Experiment gives bulk PbO (P4/nmm) a smallest direct gap of 2.84 eV (300 K, optical absorption). Within HSEsol, a two-dimensional (2D) nanosheet of β-lead(II) oxide (N = 4 layers) is found to have a calculated smallest direct gap of 3.186 eV.